## Cs₃Mn₂F₆ (space group I4/mmm)
r2SCAN+U results
density: 4.71 g/cm^3
formation energy ΔEcp relative to the most competing phases: 156 meV/atom

## MgMn₅Te₈ (space group P-3m1)
hybrid DFT (HSE06) results
theoretical band gap: 0.6 eV

## BaCoN (space group P6₃/mmc)
r2SCAN+rVV10 results
density: 4.90 g/cm^3
formation energy ΔEcp relative to the most competing phases: 19 meV/atom
cohesive energy Ec: 4.55 eV atom⁻¹

## Na2LiBiF6 (space group Pmn21)
r2SCAN+rVV10 results
heat of formation: -2.9 eV atom⁻¹

## Rb₂AgF₄ (space group I4/mmm)
DFT (r2SCAN) results
density: 4.43 g/cm^3
formation energy ΔEcp relative to the most competing phases: 4 meV/atom
cohesive energy Ec: 3.42 eV atom⁻¹

## Ta₃ReB₄ (space group Pmm2)
DFT (PBE) results
mean atomic volume: 11 A^3/atom

## Cs3AgSn4 (space group Imm2)
DFT (r2SCAN) results
density: 4.53 g/cm^3
formation energy ΔEcp relative to the most competing phases: 29 meV/atom
cohesive energy Ec: 2.57 eV atom⁻¹

## Bi₂Al₅Se₈Br₅ (space group P3m1)
r2SCAN+D4 results
mean atomic volume: 28 A^3/atom

## Li₃NbTe₄ (space group P-43m)
DFT (r2SCAN) results
density: 3.55 g/cm^3
formation energy ΔEcp relative to the most competing phases: 74 meV/atom
cohesive energy Ec: 3.34 eV atom⁻¹

## TiMo₃Mn₂B₄ (space group Amm2)
DFT (r2SCAN) results
heat of formation: -0.6 eV atom⁻¹

## BaDy2PdO5 (space group P4/mbm)
hybrid DFT (HSE06) results
mean atomic volume: 14 A^3/atom
experimental value: volume = 13.93 Å³/atom (diffraction)

## ThHfO₄ (space group I4₁/amd)
DFT (r2SCAN) results
density: 8.18 g/cm^3
formation energy ΔEcp relative to the most competing phases: 251 meV/atom
cohesive energy Ec: 7.69 eV atom⁻¹